DFT-PBEsol gives triclinic Au2Cu intermetallic (P-1) a calculated energy band gap of 0.00 eV. DFT-HSE06 predicts that orthorhombic Mg3Rh2Au intermetallic (Cmmm) (on the lattice of Mg3Rh2Ni) has a calculated energy band gap of 0.00 eV. HISS+SOC predicts that BaCdOS (P63mc) has a calculated energy band gap of 3.50 eV. DFT-HSE06 predicts that tetragonal titanium zirconium vanadium germanide (Ti2ZrVGe2) (P-4m2) (-0.5% biaxial strain in the (001) plane) has a calculated energy band gap of 0.00 eV. DFT-r2SCAN predicts that tetragonal VRh2Pd intermetallic (P4/mmm) has a calculated energy band gap of 0.00 eV. DFT-HSE06 predicts that SnCd3S2Se2 (R3m) (remark: doubtful) has a calculated energy band gap of 0.23 eV. rev-vdW-DF2 gives tetragonal Mg5Sc3 intermetallic (I4/mmm) a calculated energy band gap of 0.00 eV. HISS predicts that A15 Mo3Sn (Pm-3n) has a calculated energy band gap of 0.00 eV. optB86b-vdW gives hexagonal rubidium cadmium chloride (RbCdCl3) (P63/mmc) (+0.75% biaxial strain in the (10-10) plane) a calculated energy band gap of 3.48 eV. DFT-HSE06 gives triclinic MgBeSn2P2As2 (P1) a calculated energy band gap of 1.53 eV. AM05 predicts that tetragonal YAlSbAsO8 (I-4m2) has a calculated energy band gap of 1.37 eV. DFT-HSE06 predicts that orthorhombic V4CN3 (Cmm2) (on the lattice of Ta4CN3) has a calculated energy band gap of 0.00 eV. HSE06+D3(BJ) predicts that trigonal hafnium zirconium platinum sulfide (HfZrPtS6) (P3m1) has a calculated energy band gap of 0.98 eV. TASK predicts that tetragonal In2B3N5 (I-4m2) (at 2 GPa) has a calculated energy band gap of 1.21 eV. GW (G0W0 from r2SCAN) predicts that CuGa3As2Te2 (P-4m2) (+0.5% biaxial strain in the (110) plane) has a calculated energy band gap of 0.66 eV. DFT-r2SCAN gives rhombohedral Sb4Se3 (R-3m) (-2% uniaxial strain along [1-100]) a calculated energy band gap of 0.00 eV. DFT (LDA) predicts that triclinic Al2SeSBr2 (P-1) has a calculated energy band gap of 3.00 eV. DFT-HSE06 predicts that tetragonal tantalum tetratelluride (TaTe4) (P4/mcc) (-0.8% uniaxial strain along [001]) has a calculated energy band gap of 0.00 eV. When unstrained TaTe4 (P4/mcc) is measured, the band gap is 0 eV (metallic, no gap). DFT-HSE06 gives cubic YbPdAu4 intermetallic (F-43m) a calculated energy band gap of 0.00 eV. HISS predicts that hexagonal scandium gallium oxide (Sc3GaO) (P63/mmc) has a calculated energy band gap of 0.00 eV. DFT (LDA) predicts that AgGaSe2O8 (C2/m) (-3% biaxial strain in the (001) plane) has a calculated energy band gap of 1.50 eV. DFT-HSE06 gives MgSi2O5 (Cmcm) a calculated energy band gap of 6.26 eV. DFT-HSE06 gives orthorhombic iron digermanide (FeGe2) (Fmmm) a calculated energy band gap of 0.00 eV. When FeGe2 (I4/mcm) is measured, the band gap is 0 eV (metallic, no gap). rVV10 predicts that trigonal scandium gallium nitride (Sc2GaN3) (P-3m1) (+1% biaxial strain in the (0001) plane, other dimensions held) has a calculated energy band gap of 0.80 eV.